Calculated properties

Compound; Space group; Case; Method; Volume [Å³/atom]; experimental value
monoclinic SSe3W2; Cm, no. 8; +0.8% biaxial strain in the (001) plane; r2SCAN+D3(BJ); 20.2; -
monoclinic SnTe8TiZr2; P2/m, no. 10; +2% uniaxial strain along [100]; DFT-LDA; 29.3; -
tetragonal Cr2N2NbW; P4/nmm, no. 129; -1.5% biaxial strain in the (100) plane; r2SCAN meta-GGA; 10.6; -
scheelite-type KO4Tc; I41/a, no. 88; at 12 GPa; r2SCAN meta-GGA; 13.3; KO4Tc (I41/a) at ambient pressure: volume = 16.99 Å³/atom (diffraction)
tetragonal CoTe2Zn; P-4m2, no. 115; -; DFT (PBEsol); 25.5; -
orthorhombic F5InMn; Cmcm, no. 63; -; PBE+U; 15.9; -
CdMnFeO4; Pnma; -; PBE+U; 11.0; -
orthorhombic O2SeSrTi; Pmm2, no. 25; at 7.5 GPa; PET-OMat-S (machine-learned potential); 16.5; -